Task: estimate the DFT-PBEsol result for monoclinic Ge2SiN4 (Cc) ((001) in-plane biaxial strain of +0.75%).
Answer: lattice constant a 6.779 Å, length of lattice vector b 9.519 Å, c 5.783 Å, density 5.031 g/cc, average nearest-neighbor distance 1.786 Å and minimum first-shell coordination distance d_min of N 1.751 Å

Task: estimate the PBE0 result for BaSrTi2O6 (Cm) (+3% biaxial strain in the (001) plane).
Answer: theoretical band-gap energy 4.6 eV
In experiments on BaSrTi2O6 (alloy, Pm-3m), the band gap is 3.46 eV (film, optical absorption edge).

Q: What does GW (G0W0@PBE) give for Ge4S2SeTe (Pm) (-1% biaxial strain in the (001) plane)?
A: The theoretical band-gap energy is 0.7 eV.

Task: estimate the DFT (LDA) result for Ba2PSbO6 (Fm-3m).
Answer: average volume per atom 13 Å3/atom

Q: What does PET-OMat-S (machine-learned potential) give for rhombohedral PdPtF6 (R-3)?
A: The elastic tensor component C44 is 30.86 GPa.

Task: estimate the SCAN result for rock salt HfC.
Answer: average volume per atom 12 Å3/atom

Q: What does WC give for trigonal Al2Cu (P-3m1) ((0001) in-plane biaxial strain of -1%)?
A: The average volume per atom is 14 Å3/atom.
Experimentally, unstrained Al2Cu (I4/mcm) has a volume of 14.96 Å³/atom (diffraction).

Q: What does DFT-PBE give for rhombohedral In2Ga2AlAs5 (R3m) (-1% uniaxial strain parallel to [1-100])?
A: The lattice constant a is 4.159 Å, the c is 51.50 Å, the density is 4.944 g/cc, the average nearest-neighbor distance is 2.519 Å, the minimum first-shell coordination distance d_min of As is 2.471 Å and the d_max from As to its first coordination shell is 2.671 Å.

Task: estimate the DFT (LDA) result for monoclinic Sb2Ga2N3As (Cm).
Answer: N(EF) 0.015 states/eV per atom

Task: estimate the DFT-r2SCAN result for trigonal SnGeSi2O8 (P3) (at 4 GPa).
Answer: lattice constant a 5.004 Å, c 9.164 Å, density 3.138 g/cc and average nearest-neighbor distance 1.667 Å

Task: estimate the bond-order (force field) result for zinc-blende CdTe (F-43m) (+1% biaxial strain in the (111) plane).
Answer: strain energy 1.459 meV/atom and average in-plane stress (tensile positive) 0.681 GPa

Task: estimate the vdW-DF-cx result for beta-InSe.
Answer: min. optical phonon freq. at Γ (imag. as negative) 25.21 cm⁻¹

Q: What does LAK give for rhombohedral Y6ScInN8 (R-3m)?
A: The average volume per atom is 14 Å3/atom.

Task: estimate the PBE+U result for La2FeAlO6 (Fm-3m) (at 12 GPa).
Answer: total magnetic moment per atom 0.5 μ_B/atom

Task: estimate the DFT-PBE result for rhombohedral ScAlO3 (R3c) ((0001) in-plane biaxial strain of +1%) (remark: doubtful).
Answer: electron effective mass 3.11 mₑ

Q: What does PET-OMat-S+D3(BJ) (machine-learned potential) give for TiSiC2 (P63mc)?
A: The elastic tensor component C44 is 53.44 GPa, the polycrystalline Poisson's ratio ν (Hill average) is 0.317, the longitudinal sound speed in the polycrystalline material is 8.975 km/s, the transverse acoustic velocity vT in polycrystalline form is 4.646 km/s and the Debye temperature derived from elastic moduli is 683.7 K.